| Compound | Symmetry | System | Theory | Remark | Calculated minimum direct energy gap [eV] | experiment |
|---|---|---|---|---|---|---|
| ditantalum pentoxide (010) surface | No. 59 | 13.0 Å thick film | DFT (PBEsol) | - | 1.909 | bulk Ta2O5 (Amm2): band gap = 4.0 eV (powder, diffuse reflectance) |
| bismuth(III) bromide | No. 162 | 2D form, 2-layer-thick film | HSE03 | - | 3.410 | - |
| w-boron nitride (11-20) surface | - | 7.6 Å thick film | DFT (r2SCAN) | - | 4.841 | BN (hexagonal (layered), P63/mmc): smallest direct gap = 6.42 eV (film, 300 K, photocurrent excitation spectroscopy) |
| GeBi2Te4 | No. 166 | 2D form, 2-layer-thick film | DFT (LDA) | - | 0.572 | bulk GeBi2Te4 (trigonal, R-3m): band gap = 0.19 eV |
| SrZnPF | P4/nmm | - | vdW-DF2 | - | 0.897 | - |
| Ge2SeTe | No. 11 | 2D form, 2-layer-thick film | PBE0@PBE | doubtful: the cells may differ in a second way, such as a distortion that only some of them made, so their differences needn't come from the stated change | 1.320 | - |
| SnPbS2 (10-10) surface | No. 166 | 5.9 Å thick film | DFT (PBE) | - | 0.496 | - |
| α-germanium(II) selenide | - | 2D form, 2-layer-thick film | HSE06@PBE | - | 1.498 | GeSe (Pnma): smallest direct gap = 1.52 eV (nanostructure, 4 layers, diffuse reflectance) |